Simulation summary

When Sn7Ge5Pb2 in Cm is calculated with PET-MAD-S 1.6 (machine-learned potential), the enthalpy of formation is 0.08 eV per atom. We ran r2SCAN on Cs2MnBr4 in I4/mmm (remark: not the ground state) and found that its elastic stiffness constant C33 is 32.72 GPa, its elastic stiffness constant C44 is 3.48 GPa, its maximum site-projected spin moment is 4.637 μB, its ν_VRH is 0.322, its polycrystalline longitudinal elastic wave velocity vl is 2.573 km/s and its aggregate shear-wave velocity VS is 1.319 km/s. We ran rVV10 on FeCoPd6 in P4/mmm and found that its volume per atom is 14.9 Å3/atom. When LuGaCl6 in C2 (on the lattice of InGaCl6) is calculated with DD-r2SCANH, the energy at which optical absorption first reaches 10 per micrometre is 6.910 eV, the 589 nm reflectivity is 7.559 %, the refractive index n (λ = 589 nm) is 1.758, the k at 589 nm is 0.000, the refractive index n (λ = 193 nm) is 2.055 and the k at 193 nm is 0.000. We ran r2SCAN+rVV10 on HfRuI6 in P-31m and found that its elastic stiffness constant C33 is 50.63 GPa, its elastic stiffness constant C44 is 7.45 GPa and its ν_VRH is 0.235. We ran PBEsol on CsCrTe2 in R3m (at 1.5 GPa) and found that its net magnetization is 0.75 μB per atom. We ran PBEsol on VPdAu in Pmmm and found that its electronic DOS in a window of about ±0.2 eV centered on the Fermi energy is 0.759 states/eV per atom. When RbNbS3 in Amm2 is calculated with PET-OMAD-S (machine-learned potential), the lowest q = 0 optical phonon frequency ν_opt (minus sign if imaginary) is 83.07 cm-1. When C2N4O4S3 in C2/c (at 3 GPa) is calculated with r2SCAN+D3(BJ), the volume per atom is 13.0 Å3/atom. As measured, C2N4O4S3 (C2/c) at ambient pressure has a volume of 15.61 Å³/atom (293 K, diffraction). When P8SeS5 in C2/m is calculated with r2SCAN+D3(BJ), the electronic DOS in a window of about ±0.4 eV centered on the Fermi energy is 0.137 states/eV per atom. We ran MACE-MPA-0 (machine-learned potential) on CaRuCuSi2 in C2 and found that its VRH shear modulus G is 50.92 GPa, its Young's modulus (Voigt–Reuss–Hill average) is 130.0 GPa, its maximum phonon frequency at Γ (simulation cell) is 345.9 cm-1, its E − E(I-4m2 ordering) is -23.98 meV per atom, its ν_VRH is 0.277 and its polycrystalline longitudinal elastic wave velocity vl is 5.670 km/s. We ran MACE-MPA-0 (machine-learned potential) on rock salt GeSe and found that its enthalpy of formation is -0.22 eV per atom. Experimentally, GeSe (Pnma) has a formation enthalpy of -50.3 kJ/mol, or -0.26066 eV/atom (298.15 K). We ran PBEsol on Ti2Cu4Ni2B in I4/mmm (on the lattice of Ti2Rh4Ni2B) and found that its net magnetization is 0.21 μB per atom. When C12H4P2Se2 in P-1 is calculated with HSE06+D3(BJ) (remark: doubtful), the reciprocal of the direction-averaged inverse hole effective mass is 1.883 m_e. We ran HSE06 on Y4C3 in I-43d (at 1.5 GPa) and found that its calculated direct gap Eg,dir is 1.098 eV. We ran MVS on HfO2 in Pmn21 (+3.38% shear strain between [100] and [010]) and found that its average electron effective mass is 1.07 m_e. When Fe2Pt7 in P-31m (+1.5% uniaxial strain along [0001]) is calculated with MS2, the electronic DOS in a window of about ±0.2 eV centered on the Fermi energy is 0.837 states/eV per atom, the near-EF spin polarization is -22.18 % and the maximum site-projected spin moment is 3.250 μB. When MgSiN2 in Cm (on the lattice of MgGeN2) is calculated with PBEsol (remark: doubtful), the reciprocal of the direction-averaged inverse hole effective mass is 1.426 m_e. We ran PBEsol on NaSr2Pb2B3N6 in Fmmm (remark: doubtful) and found that its reciprocal of the direction-averaged inverse hole effective mass is 0.542 m_e. When TiMo2SiN2 in P4mm is calculated with RPA@r2SCAN, the enthalpy of formation is -0.16 eV per atom. We ran BEEF-vdW on Hg5Zn2Te7 in R-3m (remark: doubtful) and found that its electronic DOS in a window of about ±0.4 eV centered on the Fermi energy is 0.505 states/eV per atom. When In5AlN4P2 in P3m1 is calculated with r2SCAN, the enthalpy of formation is -0.18 eV per atom. We ran DSH on Ac2OH4 in R-3m and found that its calculated VBM–CBM gap is 3.71 eV. When Zr3TiPt4Pd8 in I4/mmm is calculated with HSE06, the volume per atom is 15.7 Å3/atom. We ran HSE06 on fergusonite LuNbO4 in C2/c (+2% uniaxial strain along [010]) (remark: doubtful) and found that its average electron effective mass is 1.37 m_e. When He in Fm-3m is calculated with r2SCAN+D3(BJ) (remark: doubtful: two programs disagree under rVV10), the volume per atom is 40.5 Å3/atom. When K2PdHg2Cl8 in C2/m is calculated with PBEsol, the reciprocal of the direction-averaged inverse hole effective mass is 2.583 m_e. When FrRbK2Cl4 in P2/m (on the lattice of CsRbK2Cl4) is calculated with HSE06+BSE, the 589 nm reflectivity is 6.971 % and the refractive index n (λ = 589 nm) is 1.718. We ran LDA on Nb4HgC2As in P-6m2 (remark: doubtful: it includes the strain energy of another functional's geometry) and found that its enthalpy of formation is -0.61 eV per atom. When Al5PAs3Sb in Imm2 is calculated with rev-vdW-DF2 (remark: doubtful), the average electron effective mass is 0.37 m_e. We ran PBEsol on InBP2 in P3m1 (-1.5% biaxial strain in the (0001) plane) and found that its volume per atom is 17.3 Å3/atom. We ran PBEsol on In2O3 in C2/m (+1.5% biaxial strain in the (001) plane) and found that its reciprocal of the direction-averaged inverse hole effective mass is 1.444 m_e, its ΔE vs. the undeformed cell is 3.864 meV per atom and its average in-plane normal stress (+ tensile, − compressive) is 2.929 GPa.